DFT results

crystal & space group & case & experimental value & functional & remark & result \\
\hline
Na2TeF6 & P-31m & - & - & SevenNet-l3i5+D3(BJ) (machine-learned potential) & - & incompressibility 43 GPa \\
MnNb2Rh3 & P4/mmm, tetragonal & - & - & DFT (r2SCAN) & not the ground state & density of states N(E) averaged over approximately EF ± 0.2 eV 0.790 states/eV per atom; DOS spin polarization near EF 11.00 %; maximum atom-resolved spin moment 4.021 μB \\
ordered GeS0.4Te0.6 & Cm, monoclinic & - & - & DFT (PBEsol) & - & lowest optical phonon frequency at Γ (imaginary shown as negative) 44.20 cm^-1 \\
Rb2ScCl5 & P4/mmm & - & - & PET-OMat-S (machine-learned potential) & - & incompressibility 11 GPa \\
Ti4ZnCoN2 & Amm2 & -2.4% biaxial strain in the (010) plane & - & HISS & - & density of states N(E) averaged over approximately EF ± 0.2 eV 0.387 states/eV per atom; strain energy Es 20.47 meV per atom; average in-plane stress (tensile positive) -12.40 GPa \\
Ga4TeSe2S & Pm, monoclinic & - & - & rev-vdW-DF2 & doubtful: it includes the strain energy of another functional's geometry & ΔEf -0.52 eV/atom \\
SnF2 & C2/m & - & - & rVV10 & without LO-TO splitting & highest optical phonon frequency at Γ 365 cm^-1 \\
Sc2CF2 & R-3m, rhombohedral & (0001) in-plane biaxial strain of +1.5% & - & HSE06+D3 & - & length of lattice vector a 3.311 Å; lattice parameter c 21.44 Å; theoretical density 3.425 g/cm3; mean nearest-neighbour (NN) spacing 2.227 Å; minimum first-shell coordination distance d_min of C 2.284 Å; maximum distance from C to its first-shell neighbors 2.284 Å \\
SrOsRuO6 & P312, trigonal & - & - & MACE-MPA-0 (machine-learned potential) & - & incompressibility 78 GPa \\
CaZrO3 & R-3 & - & - & PBEsol+U & doubtful & orientationally averaged effective hole mass (harmonic average) 2.391 m0 \\
B2NP & P-4m2, tetragonal & uniaxial [001] strain of +2% & - & DFT (PBEsol) & - & strain energy Es 4.821 meV per atom; longitudinal stress in uniaxial tension (+) or compression (−) 9.115 GPa \\
Sc2GaN3 & Pmmn, orthorhombic & - & - & B1WC & - & theoretical lowest direct band-gap energy E_dir 1.831 eV \\
w-BN & P63mc & - & BN (hexagonal, P63/mmc): highest zone-centre phonon = 1370 cm⁻¹ (Lorentz oscillator parameters from literature infrared data) & r²SCAN+D4 & without LO-TO splitting & highest optical phonon frequency at Γ 1150 cm^-1 \\
MgCd4S2Se3 & Imm2, orthorhombic & (001) in-plane biaxial strain of -3% & - & hybrid DFT (HSE06) & - & theoretical lowest direct band-gap energy E_dir 1.909 eV \\
3R-MoS2 & - & uniaxial [11-20] strain of +1.5% & - & rev-vdW-DF2 & - & theoretical lowest direct band-gap energy E_dir 1.660 eV \\
TaPt & P4/mmm, tetragonal & - & - & hybrid DFT (HSE06) & without LO-TO splitting & highest optical phonon frequency at Γ 162 cm^-1 \\